According to PBE, tetragonal CsRbPb<sub>2</sub>Cl<sub>6</sub> in P4/mmm, tetragonal has a calculated min. direct gap of 1.965 eV. According to PBEsol, fcc Fe in Fm-3m (remark: not the ground state; doubtful) has a cell volume per atom of 9.9 A^3/atom. Experiment gives Fe (Fm-3m) a volume of 11.58 Å³/atom (diffraction). According to PBE+D3(BJ), monoclinic CuSbCl<sub>4</sub> in C2/m, monoclinic has an a-axis length of 11.96 angstrom, a lattice parameter b of 3.755 angstrom, a c-axis lattice parameter of 6.646 angstrom, a theoretical density of 3.659 g cm⁻³, an average distance from each atom to its closest neighbor of 2.583 angstrom and a cell angle beta (conventional cell) of 96.09 °. At the rev-vdW-DF2 level, orthorhombic WMo2ReS8 in Pmm2, no. 25 shows a N(E) within ~0.4 eV of E<sub>F</sub> of 0.239 states/eV per atom. According to MACE-MPA-0 (machine-learned potential), monoclinic La<sub>3</sub>AlO<sub>6</sub> in Cm, monoclinic has a cell volume per atom of 14.9 A^3/atom. According to GLLB-SC, orthorhombic BaPbZr<sub>2</sub>O<sub>6</sub> in Amm2, orthorhombic (-2% (100) biaxial strain) has a conduction-band effective mass of 0.80 m_0. At the LDA level, alpha-arsenic (+2.4% axial strain along [1-100] at fixed cross-section) shows a calculated energy band gap of 0.00 eV. When unstrained As (amorphous) is measured, the band gap is 1.18 eV (300 K). According to PBEsol, Hf5ZrN6 in P-62m has a N(E) within ~0.4 eV of E<sub>F</sub> of 0.262 states/eV per atom.